DFT results

trigonal AlGaAs2 [No. 156], -1.5% (0001) biaxial strain by GFN1-xTB (tight binding) → volume 22 Å3/atom
TlInV2O6 [R-3], R-3 order with 100% unlike pairs by PET-OMat-S (machine-learned potential) → volume 25 Å3/atom
Ti6AlBSb [P-6] by PET-OMat-S (machine-learned potential) → volume 16 Å3/atom
hexagonal ZrN [No. 194], -0.5% (11-20) biaxial strain by PBEsol → volume 12 Å3/atom; vs experiment: unstrained ZrN (Fm-3m): volume = 11.99 Å³/atom (diffraction)
monoclinic TiSi2O6 [No. 5] by PET-MAD-S 1.6 (machine-learned potential) → volume 14 Å3/atom
orthorhombic AlGa5P6 [No. 21], -2.4% (001) biaxial strain by PET-OMAD-S (machine-learned potential) → volume 20 Å3/atom
monoclinic Cd6S5Se [No. 8], +1% (001) biaxial strain by PBEsol → volume 26 Å3/atom
tetragonal AlS [No. 140], at 2 GPa by PBEsol → volume 19 Å3/atom
wurtzite GaAs [P63mc], +1.2% uniaxial strain along [11-20] by PBE → volume 24 Å3/atom; vs experiment: unstrained GaAs (F-43m): volume = 22.59 Å³/atom (diffraction)
AlB2-type VB2 [No. 191] by PBEsol → volume 8 Å3/atom; vs experiment: volume = 7.82 Å³/atom (diffraction)
trigonal Al3PAs2 [No. 156] by WC → volume 22 Å3/atom
InAs [P63/mmc] by PBE → volume 24 Å3/atom; vs experiment: InAs (F-43m): volume = 27.79 Å³/atom (diffraction)
orthorhombic TiWO4 [No. 65] by PBE → volume 11 Å3/atom
trigonal Sn5S3Se7 [No. 156], -1.5% (0001) biaxial strain by LDA → volume 23 Å3/atom
hexagonal MoSSe [No. 186], +1.6% uniaxial deformation along [1-100] by LDA → volume 18 Å3/atom
orthorhombic Cu3AgTi4 [No. 38], +1% (001) biaxial strain by PBEsol → volume 15 Å3/atom